Simulation summary

stannite copper manganese tin sulfide [I-42m], +0.75% (001) biaxial strain
functional: HSEsol
magnetic moment: 0.62 μB per atom
observed: unstrained Cu2MnSnS4 (I-42m): saturation moment per atom 0.5875 μB (in a saturating field, 1.4 K, vibrating-sample magnetometry)

FeNiHf2O6 [R3], +1.5% biaxial strain in the (0001) plane
functional: PBEsol
magnetic moment: 0.60 μB per atom

Mn2CoPd intermetallic [P4/mmm]
functional: PBE
magnetic moment: 2.27 μB per atom

Cr2CoGa [Fm-3m]
functional: r²SCAN
magnetic moment: 1.79 μB per atom

K2MnF4 [I4/mmm], +1% biaxial strain in the (001) plane
functional: HSE06
magnetic moment: 0.00 μB per atom

Co7Ge2Si2 [P3m1]
functional: AM05
magnetic moment: 0.12 μB per atom

CoCu intermetallic [Cmmm]
functional: PBEsol
magnetic moment: 0.79 μB per atom

lithium iron niobium oxide Li3Fe3NbO8 [R-3m], +1.5% strain along the [0001] axis, no transverse cell relaxation
functional: PBE
magnetic moment: 0.93 μB per atom

L10 FeNi
functional: PBEsol
magnetic moment: 1.61 μB per atom
observed: FeNi (alloy, Fm-3m): saturation moment per atom 1.64 μB (magnetic induction)

LiMoO8P2 [P21/c], -3% [100] uniaxial strain
functional: LDA
magnetic moment: 0.08 μB per atom

titanium vanadium oxide TiVO4 [Cmmm]
functional: PBE
magnetic moment: 0.17 μB per atom

ordered MnS0.5Te0.5 [Pm], +1.5% [100] uniaxial strain
functional: PBEsol
magnetic moment: 0.00 μB per atom